1. HfN₂V [P6̄m2], at the lattice parameters of HfNbN₂: DFT-PBEsol mean nearest-neighbour (NN) spacing 2.194 Å, mean distance d_avg of the 6 nearest atoms from the V site 2.165 Å
2. B2 AlRu [Pm3̄m]: PET-OMat-S (machine-learned potential) volume per atom 13.6 Å^3/atom [expt.: volume = 13.39 Å³/atom (diffraction)]
3. CsNbO3 [P4mm]: DFT-PBE (remark: without LO-TO splitting) highest phonon wavenumber at q = 0 (without LO–TO splitting) 840 1/cm
4. GeSiV [Fdd2]: DFT-r2SCAN (remark: doubtful: it includes the strain energy of another functional's geometry) E_f -0.22 eV per atom
5. GeHfO3 [Pm-3m]: DFT-PBE volume per atom 13.6 Å^3/atom
6. LaNbO₈TaY [P2]: WC effective mass of electrons 2.31 m0
7. NO₃Sc₃ [R3̄m]: MACE-MPA-0 (machine-learned potential) Hill-averaged shear modulus G_H 59.12 GPa, E_VRH 157.4 GPa, elastic modulus C11 233.7 GPa, elastic modulus C12 126.2 GPa, elastic modulus C13 105.1 GPa, elastic modulus C33 258.6 GPa
8. PSbScTa [P6̄m2], -1.2% strain applied along the [11̄00] axis: DFT-PBEsol density of electronic states g(E) within roughly 0.2 eV on either side of the Fermi level 0.388 states/eV per atom, strain-induced change in total energy 0.890 meV/atom, uniaxial tensile stress (negative in compression) -1.255 GPa